DFT results

[PBE] tetragonal BaNi₂As₂, under 6 GPa pressure: lattice parameter along the a axis = 4.097 Å, c lattice constant = 11.26 Å, density = 7.110 g/cc, mean distance to the closest neighbouring atom = 2.543 Å, minimum first-shell coordination distance d_min of As = 2.342 Å, longest As–neighbour distance in the first coordination sphere = 2.342 Å [experiment: BaNi2As2 (I4/mmm) at ambient pressure: a = 4.112, c = 11.54 Å]
[PBEsol] ordered Sn₀.₁Si₀.₄Ge₀.₅ in No. 119, +1% strain applied along the [001] axis: lattice parameter along the a axis = 3.983 Å, c lattice constant = 28.54 Å, density = 4.359 g/cc, mean distance to the closest neighbouring atom = 2.432 Å, minimum first-shell coordination distance d_min of Ge = 2.409 Å, longest Ge–neighbour distance in the first coordination sphere = 2.587 Å
[PBEsol] LiH in Fm-3m, -1% biaxial strain in the (111) plane: lattice parameter along the a axis = 3.948 Å, density = 0.858 g/cc, mean distance to the closest neighbouring atom = 1.974 Å, minimum first-shell coordination distance d_min of H = 1.974 Å, longest H–neighbour distance in the first coordination sphere = 1.974 Å, (111) out-of-plane strain = 0.093 % [experiment: unstrained LiH (Fm-3m): density = 0.78 g/cm³ (288 to 293 K); unstrained LiH (rock-salt, Fm-3m): a = 4.069 Å (single crystal, 298 K, deuteride, 7LiD isotopic composition, x-ray diffraction)]
[PBE] Co1 Fe2 Mn1 Ni8 in No. 25, -0.8% equibiaxial strain in (010): lattice parameter along the a axis = 3.511 Å, unit cell dimension b = 3.602 Å, c lattice constant = 10.55 Å, density = 8.653 g/cc, mean distance to the closest neighbouring atom = 2.471 Å, minimum first-shell coordination distance d_min of Co = 2.433 Å
[PBE+D3(BJ)] TiReSe4 in P-6m2: lattice parameter along the a axis = 3.395 Å, c lattice constant = 12.17 Å, density = 7.521 g/cc, mean distance to the closest neighbouring atom = 2.534 Å
[PBEsol] Cd3 Pd3 Sb2 in No. 6, +2% equibiaxial strain in (010): lattice parameter along the a axis = 5.531 Å, unit cell dimension b = 4.356 Å, c lattice constant = 6.723 Å, density = 9.601 g/cc, mean distance to the closest neighbouring atom = 2.740 Å, minimum first-shell coordination distance d_min of Sb = 2.673 Å
[PBEsol] rutile NiF2 in P42/mnm: lattice parameter along the a axis = 4.637 Å, c lattice constant = 3.043 Å, density = 4.908 g/cc, mean distance to the closest neighbouring atom = 1.984 Å, minimum first-shell coordination distance d_min of Ni = 1.984 Å, longest Ni–neighbour distance in the first coordination sphere = 1.998 Å [experiment: a = 4.65, c = 3.083 Å (rutile), density = 4.7 g/cm³ (298 K)]
[PBEsol] BN, sheet: lattice parameter along the a axis = 2.504 Å, mean distance to the closest neighbouring atom = 1.445 Å, thickness between the outermost atoms = 0.000 Å, minimum first-shell coordination distance d_min of N = 1.445 Å, longest N–neighbour distance in the first coordination sphere = 1.445 Å
[PBE+D3(BJ)] Mo1 S2 Se2 Ta1 in No. 187: lattice parameter along the a axis = 3.289 Å, c lattice constant = 12.31 Å, density = 7.182 g/cc, mean distance to the closest neighbouring atom = 2.496 Å, minimum first-shell coordination distance d_min of Mo = 2.527 Å, longest Mo–neighbour distance in the first coordination sphere = 2.527 Å
[PBE+D3(BJ)] ordered InTe₀.₅Se₀.₅ in No. 160, -1.5% equibiaxial strain in (0001): lattice parameter along the a axis = 4.121 Å, c lattice constant = 25.69 Å, density = 5.751 g/cc, mean distance to the closest neighbouring atom = 2.744 Å, minimum first-shell coordination distance d_min of Te = 2.816 Å, longest Te–neighbour distance in the first coordination sphere = 2.816 Å
[PBE+D3(BJ)] Hf1 Se6 Sn1 Zr1 in No. 156: lattice parameter along the a axis = 3.763 Å, c lattice constant = 18.20 Å, density = 6.416 g/cc, mean distance to the closest neighbouring atom = 2.692 Å, minimum first-shell coordination distance d_min of Hf = 2.676 Å, longest Hf–neighbour distance in the first coordination sphere = 2.677 Å
[PBE+D3(BJ)] ordered In₀.₅Ga₀.₅S in No. 187, under 1 GPa pressure: lattice parameter along the a axis = 3.706 Å, c lattice constant = 15.59 Å, density = 4.454 g/cc, mean distance to the closest neighbouring atom = 2.432 Å, minimum first-shell coordination distance d_min of S = 2.372 Å, longest S–neighbour distance in the first coordination sphere = 2.493 Å
[PBEsol] Ag2 Pb1 S4 Sn1 in No. 12, +0.8% strain applied along the [100] axis: lattice parameter along the a axis = 12.58 Å, unit cell dimension b = 3.859 Å, c lattice constant = 6.795 Å, density = 6.875 g/cc, mean distance to the closest neighbouring atom = 2.673 Å, minimum first-shell coordination distance d_min of Ag = 2.636 Å
[PBEsol] Ba8 Bi4 H2 O1 in No. 139 (remark: doubtful): lattice parameter along the a axis = 5.181 Å [experiment: a = 5.191, c = 38.376 Å (X-ray diffraction)]
[PBE+D3(BJ)] ordered W₀.₇₅Mo₀.₂₅Se₂ in No. 44: lattice parameter along the a axis = 3.280 Å, unit cell dimension b = 25.54 Å, c lattice constant = 5.682 Å, density = 8.924 g/cc, mean distance to the closest neighbouring atom = 2.533 Å, minimum first-shell coordination distance d_min of Se = 2.530 Å
[LDA] Ba2 O6 Sn1 Ti1 in No. 123: lattice parameter along the a axis = 5.685 Å, c lattice constant = 4.038 Å, density = 6.835 g/cc, mean distance to the closest neighbouring atom = 2.151 Å